First-principles data

Ge₄Si₇C (Pm) / PET-OMAD-S (machine-learned potential) / atomic volume 18.9 Å³/atom
MoRh5 (Cmmm) / DFT-HSE06 / calculated bandgap 0.00 eV
Ag₃Ga (Pm3̄m) / DFT-PBEsol / bulk modulus B0 111 GPa
Cd6Si2NF (Fm-3m) / WC / electronic density of states near the Fermi level (within about 0.2 eV) 0.373 states/eV per atom
Ni₅AgCu₄Sn₂ (Cm) / DFT-PBEsol / calculated bandgap 0.00 eV
BaTeP₂O₈ (C2/m) / MS0 / atomic volume 15.1 Å³/atom
HfVSb (I4/mmm) / DFT-r2SCAN / electronic density of states near the Fermi level (within about 0.2 eV) 0.510 states/eV per atom
rock-salt zinc monosulfide / TPSS (remark: doubtful: it includes the strain energy of another functional's geometry) / relative energy E_rel (reference: P63mc structure) 233.9 meV per atom
HfTiMo₂Si₄ (Pmm2) / DFT-r2SCAN / electronic density of states near the Fermi level (within about 0.2 eV) 0.423 states/eV per atom
ZrMoS2Te2 (P-6m2) / r2SCAN+rVV10 / ρ 6.193 g cm⁻³ / mean nearest-neighbour (NN) spacing 2.694 Å / cell parameter a 3.331 Å / c-axis lattice parameter 14.13 Å / mean Zr-site bond distance (CN = 6) 2.945 Å
Cu₉Zn₂Ge (P4/mmm) / DFT-r2SCAN / bulk modulus B0 148 GPa
Zr₅In₂Pb (I4/mmm) / DFT-r2SCAN / atomic volume 22.5 Å³/atom
InGa₃AlSb₅ (Cm) / DFT (LDA) / ΔEf -0.11 eV per atom
InGaO₃ II / DFT-PBEsol / atomic volume 11.5 Å³/atom; vs measured: volume 11.42 Å³/atom (diffraction)
Zn₂Hg₂SSe₃ (P3m1), (0001) biaxial strain, ε = +0.8% / Stillinger-Weber (force field) / strain energy 1.111 meV per atom / mean biaxial stress (tension positive) 0.919 GPa
CuSi (F4̄3m) / DFT-HSE06 (remark: doubtful: it includes the strain energy of another functional's geometry) / ΔEf 0.83 eV per atom